CuCd2AlTe4 (I-4, tetragonal) was studied in r²SCAN+rVV10, where its K0 equals 50 GPa.

CuFeTeSe (Pmm2, orthorhombic) was studied in r2SCAN meta-GGA, where its K0 equals 63 GPa.

Within r2SCAN meta-GGA, LaAlF6 (R-3m, rhombohedral) is found to have a K0 of 121 GPa.

Within r²SCAN+rVV10, ordered AgCu2TaTe0.5Se3.5 (Pm, monoclinic) is found to have a K0 of 34 GPa.

lithium tellurate (P4_122, tetragonal) was studied in r2SCAN meta-GGA, where its K0 equals 75 GPa.

Cu2Ta4O11 (C222_1, orthorhombic) was studied in r²SCAN+U, where its K0 equals 181 GPa.

Within r²SCAN+rVV10, Mg2HgAs2 (Ibca, orthorhombic) is found to have a K0 of 55 GPa.

SrHg4Cd (P-6) was studied in r2SCAN meta-GGA, where its K0 equals 34 GPa.

ordered Cd0.5Zn0.5Sb0.5As0.5 (P2_1/c, monoclinic) was studied in r2SCAN meta-GGA, where its K0 equals 57 GPa.

Within r²SCAN+rVV10, Ge(SeO3)2 (P-3, trigonal) is found to have a K0 of 37 GPa.

MoBO3 (R-3c, rhombohedral) was studied in DFT (PBEsol), where its K0 equals 195 GPa.

WB2S4 (P6_3/mmc, hexagonal) was studied in r²SCAN+rVV10, where its K0 equals 57 GPa.

Within r2SCAN meta-GGA, rock-salt YS (Fm-3m) is found to have a K0 of 100 GPa. When YS (Fm-3m) is measured, the bulk modulus is 93 GPa (powder, high-pressure energy-dispersive XRD).

kesterite Ag2ZnSnTe4 was studied in r2SCAN meta-GGA, where its K0 equals 43 GPa.

Ta2Zn3Al14Ge (I4/mmm, tetragonal) was studied in r2SCAN meta-GGA, where its K0 equals 105 GPa.

Within r²SCAN+D4, AgBiTe3 (R-3m, rhombohedral) is found to have a K0 of 52 GPa.

Au3Si4P4H (P3m1) was studied in r2SCAN meta-GGA, where its K0 equals 62 GPa.

Within r²SCAN+rVV10, CdGa2GeAs4 (Pmn2_1, orthorhombic) is found to have a K0 of 69 GPa.

BaIn2P2 (P6_3/mmc, hexagonal) was studied in r²SCAN+rVV10, where its K0 equals 55 GPa.

YBeSi (P63/mmc) was studied in r2SCAN meta-GGA, where its K0 equals 98 GPa.

KTlTe (Pnma, orthorhombic) was studied in r²SCAN+rVV10, where its K0 equals 15 GPa.

Within r²SCAN+rVV10, Au4SiSe4 (I-42m, tetragonal) is found to have a K0 of 36 GPa.

La6MgIn (P-6m2, hexagonal) was studied in r2SCAN meta-GGA, where its K0 equals 30 GPa.

Within DFT (PBEsol), Pd6SiSe2 (P-62m, hexagonal) is found to have a K0 of 155 GPa.